Simulation summary

| compound | space group | system | method | remark | result | experiment |
|---|---|---|---|---|---|---|
| SbGaO3 | Pcca | - | HSE06 | - | calculated minimum direct band gap 2.706 eV | - |
| hexagonal LaScO3 | P-6m2 | - | TASK | - | calculated minimum direct band gap 3.368 eV | LaScO3 (Pnma): band gap 6.0 eV (onset of optical conductivity) |
| hexagonal MoP | - | (11-20)-plane biaxial strain: -3% | HSE06 | without LO-TO splitting | highest optical phonon frequency at Γ 453 cm-1 | unstrained MoP (P-6m2): highest zone-centre phonon 409 cm⁻¹ (single crystal, Raman at room temperature) |
| rhombohedral AgCuF6 | R-3 | +2.4% biaxial strain in (11-20), no Poisson relaxation | HSE06 | - | average nearest-neighbor distance 1.904 Å; shortest F–neighbor distance in the first coordination shell 1.880 Å; longest F–neighbour distance in the first coordination sphere 2.068 Å | - |
| cubic RhPt | Pm-3m | - | HSE06 | - | calculated VBM–CBM gap 0.0 eV | - |
| monoclinic Mg2Hf2GeO8 | C2 | - | PBEsol | - | bulk modulus B 131 GPa | - |
| Y4AuZn2Al | R-3m | - | PBEsol | - | electronic density of states near the Fermi level (within about 0.2 eV) 0.726 states/eV per atom; Hill-averaged shear modulus GH 35.52 GPa; aggregate Young's modulus Y (VRH) 91.90 GPa; C11 129.0 GPa; C12 49.97 GPa; C13 42.22 GPa | - |
| cubic Cs3SO4F | P-43m | - | PBEsol | - | εs 7 | - |
| Mg2ZnCdSe4 | Cm | +3% biaxial strain in the (010) plane, other dimensions held | r2SCAN | - | calculated VBM–CBM gap 1.9 eV | - |
| hexagonal Ga2C | P6_3/mmc | - | HSE06 | - | wavenumber of the lowest-lying optical phonon at the Brillouin zone centre (negative if imaginary) 69.49 cm-1 | - |
| monoclinic V2CP2 | C2/m | - | LDA | - | heat of formation -0.6 eV atom⁻¹ | - |
| monoclinic HfTaIr2 | Pm | - | SG4 | - | volume per atom 17 Å³ per atom | - |
| tetragonal Sr4Sb2O | I4mm | uniaxial strain ∥ [001]: +1% | PBEsol | doubtful | εs 21 | - |
| tetragonal Na2GaAlO4 | I-4 | - | HSE06 | - | a-axis length 5.070 Å; unit-cell parameter c 7.853 Å; theoretical density 3.400 g/cm^3; average nearest-neighbor distance 1.919 Å | - |
| trigonal ZrTiSnS6 | P3m1 | keeping the ZrTiSnSe6 lattice | r²SCAN+D3(BJ) | - | wavenumber of the lowest-lying optical phonon at the Brillouin zone centre (negative if imaginary) -82.36 cm-1 | - |
| FrCsAgScCl6 | F-43m | - | r2SCAN | doubtful | conduction-band effective mass 6.25 mₑ | - |
| monoclinic LuBS3 | C2/m | - | PET-OMAD-S (machine-learned potential) | - | heat of formation -1.0 eV atom⁻¹ | - |
| ZrPt2In | Pmmm | - | HSE06 | - | volume per atom 19 Å³ per atom | - |
| tetragonal Cs2GaF5 | P4/mmm | - | HISS | - | wavenumber of the lowest-lying optical phonon at the Brillouin zone centre (negative if imaginary) 50.41 cm-1 | - |
| V6Mo3ZnW2 | Immm | - | HSE06 | - | calculated VBM–CBM gap 0.0 eV | - |
| tetragonal AgPt2Ga | I4/mmm | - | HSE06 | doubtful: it includes the strain energy of another functional's geometry | heat of formation -0.4 eV atom⁻¹ | - |
| tetragonal Rb2ZnGeS4 | I-42m | - | r2SCAN | - | conduction-band effective mass 0.69 mₑ | - |
| trigonal Sn3SeS5 | P3m1 | (0001)-plane biaxial strain: -0.75% | evGW0@r²SCAN | - | calculated VBM–CBM gap 1.8 eV | - |
| Co2FeSn | P4/mmm | - | LDA | - | electronic density of states near the Fermi level (within about 0.2 eV) 1.093 states/eV per atom; average Fermi velocity 2.156 10⁵ m/s; spin polarisation of the electronic states near the Fermi level -60.03 %; highest spin moment of any atom 2.694 μ_B | - |
| trigonal InGa3P3Sb | P3m1 | under 1 GPa | PET-OMat-S (machine-learned potential) | - | wavenumber of the lowest-lying optical phonon at the Brillouin zone centre (negative if imaginary) 34.84 cm-1 | - |
| tetragonal W2Mo2Si7Ge | I4mm | under 3 GPa | r2SCAN | - | dilatation ΔV/V -1.318 % | - |
| cubic NiGaAl | F-43m | - | LDA | - | electronic density of states near the Fermi level (within about 0.2 eV) 0.404 states/eV per atom; average Fermi velocity 9.544 10⁵ m/s | - |
| rhombohedral Sr2Ca | R-3m | - | PBEsol | - | electronic density of states near the Fermi level (within about 0.2 eV) 1.419 states/eV per atom; average Fermi velocity 2.497 10⁵ m/s; direction-averaged ωp 2.426 eV; bare in-plane plasma frequency ωp,ab 2.547 eV; Drude plasma energy ħω_p along the c axis 2.164 eV; product of resistivity and electron mean free path, averaged over directions 24.65 10⁻¹⁶ Ω m² | - |
| Ca3Al2Se6 | R3 | - | PET-OMAD-S (machine-learned potential) | - | bulk modulus B 21 GPa | - |
| monoclinic Ag2CdGeSe3Te | Cm | (010)-plane biaxial strain: -0.8% | PET-OMat-S (machine-learned potential) | - | total energy per atom referenced to zero strain 0.677 meV/atom; average in-plane stress (tensile positive) -0.480 GPa | - |
| trigonal Bi4P2S3 | P-3m1 | - | HSE06+D3 | - | theoretical density 7.215 g/cm^3; average nearest-neighbor distance 2.765 Å; a-axis length 4.029 Å; unit-cell parameter c 16.27 Å; mean distance d_avg of the 6 nearest atoms from the P site 2.897 Å | - |
| orthorhombic MnIr | Cmmm | - | PBEsol | not the ground state | electronic density of states near the Fermi level (within about 0.2 eV) 1.085 states/eV per atom; average Fermi velocity 2.906 10⁵ m/s; spin polarisation of the electronic states near the Fermi level 11.20 %; highest spin moment of any atom 1.338 μ_B | - |